DFT results

[PBEsol] Cd₃HgSTe₃ (#6), pressurized to 1.5 GPa (remark: doubtful: the gap is so narrow that the bands may be crossed or inverted): theoretical lowest direct bandgap = 0.119 eV
[GW (G₀W₀@HSE06)] SO₃ (#14): theoretical lowest direct bandgap = 9.775 eV
[HSE06] cubic In₂O₃, +1.5% biaxial strain parallel to (111): theoretical lowest direct bandgap = 2.500 eV [measured: unstrained In2O3 (cubic bixbyite, Ia-3): band gap = 2.9 eV]
[sX-LDA] skutterudite IrSb₃, -2.4% (111) biaxial strain, out-of-plane dimension fixed: theoretical lowest direct bandgap = 0.159 eV
[HSE06+D3(BJ)] LaSc₂F₃At₆ (#8), in the LaY₂F₃At₆ lattice: theoretical lowest direct bandgap = 2.418 eV
[evGW@r²SCAN] Ba₂GaSbO₆ (#225): theoretical lowest direct bandgap = 2.771 eV
[evGW0@PBEsol] GeSiC₂ (#115), pressurized to 4 GPa: theoretical lowest direct bandgap = 2.688 eV
[HSE06] ScO2 (C2/m), +3% uniaxial strain along [100], other dimensions held: theoretical lowest direct bandgap = 5.337 eV, strain energy = 10.32 meV atom⁻¹, σ_uniaxial (tensile > 0) = 10.23 GPa
[B3LYP] Cu2SiS3 (Cmc21), +2% uniaxial strain along [100], other dimensions held: theoretical lowest direct bandgap = 2.882 eV, strain energy = 2.523 meV atom⁻¹, σ_uniaxial (tensile > 0) = 2.092 GPa [measured: unstrained Cu2SiS3 (Cc): band gap = 2.56 eV (powder)]
[r2SCAN] PbCdSSe (#156): theoretical lowest direct bandgap = 1.806 eV
[mBJ] wurtzite ZnS (#186), ε_[11̄00] = -4.5%, uniaxial: theoretical lowest direct bandgap = 3.660 eV [measured: unstrained ZnS (2H, P63mc): band gap = 3.91 eV (2 K, gap at Gamma)]
[RS-DDH] ZnTe (zinc telluride) (#186), pressurized to 2 GPa: theoretical lowest direct bandgap = 2.293 eV [measured: ZnTe (F-43m) at ambient pressure: band gap = 2.39 eV (2 K)]
[DD-r²SCANH] Ba₂CaV₂O₈ (barium calcium vanadium oxide) (#166): theoretical lowest direct bandgap = 6.950 eV
[HSE06] MgZnO₂ (magnesium zinc oxide) (#21), in the CdZnO₂ lattice: theoretical lowest direct bandgap = 3.072 eV [measured: MgZnO2 (alloy, P63mc): band gap = 4.5 eV (film)]
[GLLB-SC] ZnSiN₂ (#156), pressurized to 3 GPa: theoretical lowest direct bandgap = 2.067 eV
[HSE06] Ca₃MgPNI₂ (#6): theoretical lowest direct bandgap = 2.518 eV